{"compound": "cerium(III) vanadate", "space_group": "I41/amd", "method": "r²SCAN+rVV10", "isotropic shear modulus [GPa]": 37.6, "isotropic Young's modulus [GPa]": 101, "isotropic Poisson's ratio": 0.349, "elastic constant C11 [GPa]": 206, "elastic constant C12 [GPa]": 29.0, "elastic constant C13 [GPa]": 69.4}
{"compound": "alpha-Mg3Bi2", "space_group": "P-3m1", "method": "r²SCAN+rVV10", "isotropic shear modulus [GPa]": 18.4, "isotropic Young's modulus [GPa]": 48.2, "isotropic Poisson's ratio": 0.310, "elastic constant C11 [GPa]": 72.2, "elastic constant C12 [GPa]": 36.2, "elastic constant C13 [GPa]": 21.0, "measured": "shear modulus = 13.4 GPa (resonant ultrasound spectroscopy), Young's modulus = 36 GPa (by resonant ultrasound spectroscopy)"}
{"compound": "rutile manganous fluoride", "method": "HSEsol", "isotropic shear modulus [GPa]": 31.1, "isotropic Young's modulus [GPa]": 84.4, "isotropic Poisson's ratio": 0.358, "elastic constant C11 [GPa]": 112, "elastic constant C12 [GPa]": 90.2, "elastic constant C13 [GPa]": 80.4, "measured": "shear modulus = 30 GPa (single crystal, Voigt-Reuss-Hill average of measured single-crystal constants), Poisson's ratio = 0.341 (rutile, 300 K, Hill average of single-crystal constants, pulse ultrasonic), C11 = 105 GPa (single crystal, 200 K, ultrasonic velocity), C12 = 79.7 GPa (295 K, average of earlier room-temperature measurements), C13 = 70.9 GPa (295 K, average of earlier room-temperature measurements)"}
{"compound": "Ti2AlC MAX phase", "space_group": "P63/mmc", "method": "PBE+D3", "isotropic shear modulus [GPa]": 124, "isotropic Young's modulus [GPa]": 291, "isotropic Poisson's ratio": 0.175, "elastic constant C11 [GPa]": 323, "elastic constant C12 [GPa]": 66.4, "elastic constant C13 [GPa]": 67.1, "measured": "shear modulus = 119 GPa (polycrystal, 298 K, resonant ultrasound spectroscopy), Young's modulus = 277 GPa (polycrystal, ultrasonic speeds of sound), Poisson's ratio = 0.19"}